First-principles data

When Ag1 Bi1 Cu1 K4 Sb1 [#8] (+1% axial strain in the [001] direction) is calculated with PBEsol, the conduction-band effective mass is 0.26 m0.

When Ga1 Ge1 Sb1 Se1 [#156] is calculated with BEEF-vdW, the conduction-band effective mass is 0.32 m0.

We ran LDA on ordered Cs0.5Rb0.5Ag3Te2 [#12] ([001] axis strained by +1.6%, remaining dimensions unchanged) and found that its conduction-band effective mass is 0.40 m0.

We ran rev-vdW-DF2 on Ag2 Br6 Te1 [#148] (remark: doubtful) and found that its conduction-band effective mass is 0.81 m0.

When Ni2 Sn2 Ta1 Y1 [#160] is calculated with LAK, the conduction-band effective mass is 0.47 m0.

We ran PBEsol on Ag2 Li1 Se4 Ta1 [#82] (-3% axial strain in the [100] direction) (remark: doubtful) and found that its conduction-band effective mass is 0.75 m0.

We ran r²SCAN+D3(BJ) on bismuthinite (Bi2S3) [Pnma] (-1.5% biaxial strain in the (100) plane) (remark: doubtful) and found that its conduction-band effective mass is 0.47 m0. As measured, Bi2S3 (Pnma) has an electron mass of 0.76 m_e (polycrystal, 3.4e+19 carriers per cm³, 295 K).

When H1 Nb1 S1 Se1 [#160] (-4.5% axial strain in the [11-20] direction) is calculated with LDA (remark: doubtful), the conduction-band effective mass is 0.63 m0.

When tetragonal SrZrO3 [I4/mcm] is calculated with GLLB-SC, the conduction-band effective mass is 0.76 m0.

We ran PBEsol on Ba1 O9 Sr2 Ti3 [#164] and found that its conduction-band effective mass is 0.55 m0.

We ran r2SCAN on Pt3 Rb2 S4 [#69] (-3% biaxial strain parallel to (001)) and found that its conduction-band effective mass is 0.83 m0.

We ran TASK on xenon [#225] (pressurized to 2 GPa) and found that its conduction-band effective mass is 0.49 m0.

When C4 O2 Se4 [#14] (ε_biax = +1.5% in the (010) plane, all other strains zero) is calculated with PBEsol+D3(BJ), the conduction-band effective mass is 3.49 m0.

We ran GLLB-SC on I2Br [C2] (-1% uniaxial strain along [100]) and found that its conduction-band effective mass is 0.87 m0.

We ran r2SCAN on indium orthotantalate [#1] and found that its conduction-band effective mass is 1.44 m0.

When LaCrO3 [R-3c] (+1.5% biaxial strain in the (10-10) plane) is calculated with mBJ (remark: doubtful), the conduction-band effective mass is 1.37 m0.

We ran MGGAC on Cu1 S2 Y1 [#115] and found that its conduction-band effective mass is 0.35 m0.

We ran TASK on MgZn2Se2Te [P3m1] and found that its conduction-band effective mass is 0.19 m0.

We ran r²SCAN+rVV10 on BaIn2O4 [R-3m] and found that its conduction-band effective mass is 0.40 m0.

When Br1 Mn1 S2 Sb1 [#12] (-1% biaxial strain parallel to (001)) is calculated with PBEsol (remark: doubtful: the gap is so narrow that the bands may be inverted), the conduction-band effective mass is 0.89 m0.

When O7 Sn2 Ta2 [#12] (+1% biaxial strain parallel to (001)) is calculated with PBEsol, the conduction-band effective mass is 1.18 m0.

When C2H4P4 [#9] is calculated with HSEsol, the conduction-band effective mass is 1.47 m0.

When delafossite AgInO2 [R-3m] (-3% biaxial strain in the (11-20) plane, other dimensions held) is calculated with LDA, the conduction-band effective mass is 0.34 m0.

We ran optB88-vdW on Br6 Pd1 S2 [#2] (pressurized to 4 GPa) and found that its conduction-band effective mass is 0.39 m0.